Simulation summary

Au3Bi2 (P-3m1)
functional: DFT-PBE
density of states within about 0.2 eV of the Fermi energy: 0.479 states/eV per atom

Si3CGe2 (Imm2, no. 44), +3% biaxial strain in the (001) plane
functional: DFT-PBEsol
density of states within about 0.2 eV of the Fermi energy: 0.078 states/eV per atom
energy difference ΔE with respect to the unstrained lattice: 15.87 meV atom⁻¹
avg. in-plane stress (+ = tension): 4.969 GPa

hafnium titanium niobium nitride (Hf2Ti2NbN5) (Cm, no. 8), +2% uniaxial strain along [001]
functional: WC
density of states within about 0.2 eV of the Fermi energy: 0.321 states/eV per atom

MoTiSe4 (P-6m2)
functional: PBE+SOC
density of states within about 0.2 eV of the Fermi energy: 0.232 states/eV per atom

lutetium lanthanum telluride (LuLaTe6), 2D sheet
functional: DFT (LDA)
density of states within about 0.2 eV of the Fermi energy: 0.251 states/eV per atom

NaTl-type LiGa
functional: DFT-r2SCAN
remark: doubtful
density of states within about 0.2 eV of the Fermi energy: 0.070 states/eV per atom

CuSnO3 (copper metastannate) (R32, no. 155)
functional: DFT-r2SCAN
density of states within about 0.2 eV of the Fermi energy: 0.501 states/eV per atom
spin polarisation of the electronic states near the Fermi level: -100 %
maximum spin magnetic moment on a single atom: 0.653 μ_B

NbWS4, sheet
functional: DFT-PBEsol
density of states within about 0.2 eV of the Fermi energy: 0.444 states/eV per atom

Li6CS (P-6m2, no. 187), -1.5% biaxial strain in the (0001) plane
functional: DFT-r2SCAN
density of states within about 0.2 eV of the Fermi energy: 0.096 states/eV per atom

hcp metallic silver, started as hcp
functional: DFT-PBE
density of states within about 0.2 eV of the Fermi energy: 0.283 states/eV per atom
average Fermi velocity: 13.52 10⁵ m/s
directionally averaged bare plasma frequency: 8.928 eV
Drude ħω_p (ab-plane component): 8.954 eV
unscreened plasma frequency along c: 8.877 eV
ρ × λ (directional average): 8.625 10⁻¹⁶ Ω m²
measured: Ag (Fm-3m): plasma energy = 9.01 eV (Drude fit by eye to infrared optical constants), plasma energy = 9.2 eV (Drude plasma energy), plasma energy = 9.1 eV (Drude model parameter)

CrMnP2S6 (C2, no. 5), +1% biaxial strain in the (001) plane
functional: vdW-DF
density of states within about 0.2 eV of the Fermi energy: 0.452 states/eV per atom
spin polarisation of the electronic states near the Fermi level: 49.03 %
maximum spin magnetic moment on a single atom: 4.294 μ_B
energy difference ΔE with respect to the unstrained lattice: 1.643 meV atom⁻¹
avg. in-plane stress (+ = tension): 1.185 GPa

Pd2Ni2SiGe3 (Pm, no. 6), +2% biaxial strain in the (001) plane
functional: DFT-PBE
density of states within about 0.2 eV of the Fermi energy: 0.286 states/eV per atom